Calculations on S substituting for Te in Sc5SbTe4 (space group I4/m) (1 in 12) with DFT (LDA) yield a DOS near EF (about ±0.4 eV) of 0.655 states/eV per atom.
With DFT (LDA), we obtain for La3Al2Ge4 (space group C2/m) (remark: doubtful: it includes the strain energy of another functional's geometry) a heat of formation of -0.7 eV/atom.
Calculations on GeNaP (10-10) (space group P63mc, hexagonal) (12.5 Å slab) with r²SCAN+rVV10 yield a calculated band-gap energy of 0.3 eV.
Calculations on Pd4Fe3Pt5Co4Ni4 (space group I4mm) with PET-OMat-S (machine-learned potential) yield a heat of formation of -0.1 eV/atom.
With DFT-r2SCAN, we obtain for IrSb2Sc6 (10-10) (space group P-62m, hexagonal) (13.2 Å slab) a work function Φ of 3.2 eV.
Calculations on neutral antisite copper on the tungsten sublattice (14-fold site) in Al4CuRuW2 (space group Pmm2, orthorhombic) (relative to the pure elements, supercell of 32 atoms) with AM05 (remark: doubtful: it includes the strain energy of another functional's geometry) yield a formation energy of -0.4 eV.
Calculations on aluminum at a substitutional site in hcp ruthenium (space group P63/mmc, hexagonal) (substituted fraction x = 1/36) with DFT-r2SCAN yield a DOS near EF (about ±0.4 eV) of 0.811 states/eV per atom.
Calculations on Ca3FeO4 (space group Pm-3m) with DFT-r2SCAN (remark: doubtful: the run may have ended in a false, metastable or unconverged electronic or spin state) yield a heat of formation of -2.6 eV/atom.
Calculations on AsH2Rb4SbSn2 (space group Pm, monoclinic) with DFT-HSE06 yield an average distance between Sb and its 2 nearest neighbours of 2.868 angstrom and an average distance between As and its 2 nearest neighbours of 2.745 angstrom.
Calculations on C6CrTi3V2 (space group C2/m, monoclinic) with DFT-PBEsol yield a DOS near EF (about ±0.4 eV) of 0.437 states/eV per atom.
With DFT (LDA), we obtain for a neutral carbon vacancy (site 6 of 6) in C6NH6Br3 (space group P21/m, monoclinic) (relative to the pure elements, supercell of 32 atoms) (remark: doubtful: it includes the strain energy of another functional's geometry) a formation energy of 4.1 eV.
Calculations on a film, in (110) orientation, of MgZn2Zr (roughly 9 Å in thickness, outermost Mg sites occupied by In) with HISS yield a work function Φ of 4.1 eV.
With DFT-HSE06, we obtain for neutral antisite ruthenium on the zinc sublattice in Cu3RuZn4 (space group P4/mmm, tetragonal) (relative to the pure elements, supercell of 32 atoms) (remark: doubtful: it includes the strain energy of another functional's geometry) a formation energy of 1.1 eV.
Calculations on As2BrClSr4 (space group P2/m, monoclinic) with DFT-PBEsol yield a bulk modulus K of 31 GPa.
Calculations on AsScY (100) (space group P4/nmm, tetragonal) (8.1 Å slab) with DFT (LDA) yield a work function Φ of 3.5 eV.
Calculations on neutral interstitial cadmium in Sr2PbO4-type cadmium stannate (relative to the pure elements, supercell of 28 atoms) with DFT (LDA) (remark: doubtful: it includes the strain energy of another functional's geometry) yield a formation energy of 3.6 eV.
Calculations on the (010) surface of NiWO4 (space group P2/c) (11.2 Å film) with DFT-r2SCAN (remark: not the ground state) yield a surface energy γ of 1.1 J m⁻².
Calculations on a neutral selenium vacancy (site 2 of 3) in Pb7Se6Te (space group R-3m, rhombohedral) (relative to the pure elements, supercell of 42 atoms) with vdW-DF3-opt1 (remark: doubtful: it includes the strain energy of another functional's geometry) yield a formation energy of 2.4 eV.
With SOGGA, we obtain for cubic magnesium peroxide a calculated largest eigenvalue gap in the neighborhood of the Fermi level of 3.890 eV and a calculated ε(lowest unoccupied) − ε(highest occupied) of 3.890 eV. Experiment gives MgO2 (Pa-3) an optical gap of 4.41 eV (nanostructure, UV-Vis absorption).
With DFT-r2SCAN, we obtain for neutral antisite gold on the magnesium sublattice in Au4MgScZn2 (space group R-3m, rhombohedral) (32 atoms/cell) a DOS near EF (about ±0.4 eV) of 0.345 states/eV per atom.
With DFT-r2SCAN, we obtain for an antimony substitutional on yttrium in YB6 (yttrium hexaboride) (space group Pm-3m, cubic) (substituted fraction x = 1/8) a lattice parameter a of 4.104 angstrom, an average nearest-neighbor distance at the 24-coordinate dopant site of 3.026 angstrom and an atomic volume change ΔΩ/Ω0 of 1.078 %.
With SOGGA, we obtain for chalcopyrite silver indium selenide (space group I-42d, tetragonal) a Hill-averaged shear modulus GH of 13.94 GPa, a VRH-averaged elastic modulus E of 38.61 GPa, a C11 of 67.06 GPa, a C12 of 50.80 GPa, a C13 of 50.29 GPa and a C33 of 65.83 GPa.
With DFT-PBEsol, we obtain for AgCdGaTe3 (space group Cm, monoclinic) (remark: without LO-TO splitting) an ω_max(Γ) of 213 cm-1.
Calculations on neutral antisite chromium on the sulfur sublattice (next to 2 Cr, 1 Ga and 1 Mn) in Cr3GaMn2S8 (space group R-3m, rhombohedral) (28 atoms/cell) with vdW-DF yield a total magnetic moment per cell of 0.000 Bohr magnetons and a largest on-site spin moment of 4.287 Bohr magnetons.